Task: estimate the DFT-LDA result for Zn5In2Se8 [I-4m2] (remark: doubtful: it includes the strain energy of another functional's geometry).
Answer: ΔHf -0.55 eV/atom

Task: estimate the r2SCAN meta-GGA result for a neutral O vacancy defect (Vac_O) (site 3 of 5) in Ti4Pb3SrO12 [No. 38] (40-atom cell, chemical potentials of the pure elements).
Answer: formation energy E_f 5.54 eV

Q: What does r2SCAN meta-GGA give for MgGeN2 [No. 14]?
A: The calculated smallest direct gap is 2.948 eV.
Experiment gives MgGeN2 (Pna21) a band gap of 4.28 eV (film, optical transmittance).

Task: estimate the r2SCAN meta-GGA result for Cd substituting for Al in Heusler TiCo2Al [Fm-3m] (1 in 8).
Answer: DOS within ~0.4 eV of EF 0.404 states/eV per atom, near-EF spin polarization 65.49 %, total magnetic moment per cell 7.009 Bohr magnetons and largest single-site spin moment (m_max) 0.815 Bohr magnetons

Q: What does DFT (PBEsol) give for S-site As (As_S) (next to 3 Cd and 1 Zn) in ZnCd7S2Se6 [No. 6] (site fraction 1/4) (remark: doubtful)?
A: The total magnetic moment per cell is 0.335 Bohr magnetons and the largest single-site spin moment (m_max) is 0.089 Bohr magnetons.

Task: estimate the sX-LDA result for CuLaO3 [No. 57].
Answer: calculated smallest direct gap 2.772 eV

Task: estimate the DFT (PBEsol) result for Nb11Ta(001) surface [No. 71] (9.8 Å thin film).
Answer: surface energy γ 2.59 J/m²

Task: estimate the rVV10 result for a 2D sheet of tetragonal antiperovskite Li2HOCl (1-layer slab).
Answer: cleavage energy 0.65 J/m²